compound; symmetry; case; theory; remark; result; lab value
ordered W0.5Mo0.5O3; -; isolated sheet; DFT-PBE; doubtful; work function 7.84 eV; -
HfTiV2O8; Pm, no. 6; under biaxial strain of +2.4% in the (010) plane, other dimensions fixed; DFT-PBE; -; net magnetic moment 0.17 μB per atom; -
LaHfNO2; Pmma, no. 51; -; PBE0@PBE; -; computed smallest direct gap 3.191 eV; LaHfNO2 (Pnma): band gap = 3.35 eV
SnSi2GeO8; P-4m2, no. 115; -; SevenNet-0 (machine-learned potential); -; formation energy -2.10 eV per atom; -
MgCd3S2Se2; Cm; -; HSE06@PBE; -; computed band gap 1.90 eV; -
Mn3FeP4; Pm, no. 6; (010)-plane biaxial strain: +1.5%; DFT-PBE; -; "lattice constant a 5.249 Å; lattice constant b 3.065 Å; lattice constant c 5.904 Å; density 6.024 g/cm³; mean distance to the nearest neighbour 2.269 Å; shortest distance from Fe to its first shell of neighbours 2.242 Å"; -
TiSiC2; P3m1, no. 156; (0001)-plane biaxial strain: -1%; DFT-PBE; -; "lattice constant a 3.217 Å; lattice constant c 5.214 Å; density 3.554 g/cm³; mean distance to the nearest neighbour 1.922 Å; shortest distance from C to its first shell of neighbours 1.891 Å; longest distance from C to its first shell of neighbours 2.122 Å"; -
WCrN2; P-3m1, no. 164; -; SevenNet-0 (machine-learned potential); -; volume 9.4 Å³ per atom; -
ordered Mg0.125Zn0.875O; Pm, no. 6; uniaxial strain ∥ [001]: -1.5%; DFT-PBEsol; -; hole mass (harmonic mean over directions) 0.508 m_e; -
Mg4Zn3O7; R3m, no. 160; -; DFT-PBE; -; volume 9.8 Å³ per atom; -
PZT 50/50; Amm2, no. 38; at a pressure of 15 GPa; SevenNet-0 (machine-learned potential); -; volume 12.7 Å³ per atom; -
Y2ZnO4; R3m; -; revPBE; -; mean electron effective mass 0.41 electron masses; -
BiSbN2F2; -; isolated sheet, lattice parameters set to BiAsN2F2 values; HSE06+D3(BJ); -; electron affinity 4.13 eV; -
cupric oxide; P4_2/mmc, no. 131; (001)-plane biaxial strain: +1.5%; DFT-PBE; -; "density of states within about 0.2 eV of the Fermi level 0.554 states/eV per atom; mean Fermi velocity 2.987 10⁵ m/s; energy relative to the unstrained cell 2.784 meV/atom; mean in-plane stress, positive in tension 2.826 GPa"; -
LaFeSi; P4/nmm, no. 129; uniaxially strained by -4.5% along [001], zero transverse strain; SevenNet-0 (machine-learned potential); without LO-TO splitting; highest zone-center phonon frequency 389 cm⁻¹; -
K5CuSe3; P-62m, no. 189; -; SevenNet-l3i5 (machine-learned potential); -; lowest optical phonon at the zone centre (negative if imaginary) 38.06 cm⁻¹; -